Simulation summary

CdHg₂SeTe₂ (No. 156)
functional: GGA-PBEsol
bulk modulus: 44 GPa

Ba₃Zn₂ (No. 164)
functional: r²SCAN
formation energy: -0.10 eV per atom

HgAl₂PbCl₄ (No. 12)
functional: GGA-PBEsol
computed band gap: 0.00 eV

AlGa₄NPAs₃ (No. 8)
functional: PET-OMat-S (machine-learned potential)
longitudinal speed of sound in a polycrystal: 5.362 km/s
transverse speed of sound in a polycrystal: 3.154 km/s
elastic Debye temperature: 381.9 K

WVGe₂Si₂ (No. 8)
functional: SevenNet-0 (machine-learned potential)
bulk modulus: 178 GPa

NiAu (No. 129), under 8 GPa pressure
functional: WC
density of states within about 0.2 eV of the Fermi level: 1.017 states/eV per atom
mean Fermi velocity: 2.424 10⁵ m/s
spin polarisation near the Fermi level: -59.45 %
largest spin moment on one atom: 0.481 μB

chalcopyrite ZnSnAs₂, under biaxial strain of -1% in the (001) plane
functional: DFT-LDA
energy relative to the unstrained cell: 1.541 meV/atom
mean in-plane stress, positive in tension: -1.028 GPa

IrB₂ (No. 59)
functional: r²SCAN
density: 12.43 g/cm³
mean distance to the nearest neighbour: 1.921 Å
lattice constant a: 3.146 Å
lattice constant b: 4.522 Å
lattice constant c: 4.015 Å
mean distance from the Ir site to its 8 nearest neighbours: 2.203 Å

LiAlO₂ (No. 122)
functional: CAM-B3LYP
computed smallest direct gap: 10.50 eV

LaMn₂Ge₂ (No. 69)
functional: r²SCAN+rVV10
net magnetic moment: 1.57 μB per atom
experimental value: LaMn2Ge2 (ThCr2Si2 type, I4/mmm): saturation moment per atom = 0.6 μB (powder, 4.2 K, at 20 kOe, Faraday method)

ordered Ti₅Al₀.₅Ga₀.₅ (No. 12)
functional: HSE
volume: 16.7 Å³ per atom

CaCuAl (No. 189)
functional: PET-MAD-S 1.6 (machine-learned potential)
formation energy: -0.26 eV per atom

GaAl₂N₂P (No. 8), under biaxial strain of -1.2% in the (100) plane
functional: PET-OMat-S (machine-learned potential)
energy relative to the unstrained cell: 3.363 meV/atom
mean in-plane stress, positive in tension: -3.382 GPa

ordered Rb₀.₅Na₀.₅HCl₂ (No. 97)
functional: GGA-PBEsol
lowest optical phonon at the zone centre (negative if imaginary): -60.20 cm⁻¹
mean electronic relative permittivity: 2.645
long-wavelength refractive index (mean over directions): 1.627
birefringence (extraordinary less ordinary index): -0.145

GeCl₂ (No. 62)
functional: rVV10
remark: doubtful: it relaxed to a cell whose proportions differ from the given one's by over 8%
formation energy: -0.89 eV per atom

TiSe₂ (No. 62)
functional: r²SCAN
remark: doubtful: it relaxed to a cell whose proportions differ from the given one's by over 8%
computed band gap: 0.16 eV
experimental value: TiSe2 (1T, normal state (1x1x1), P-3m1): band gap = 0.08 eV (300 K, ARPES)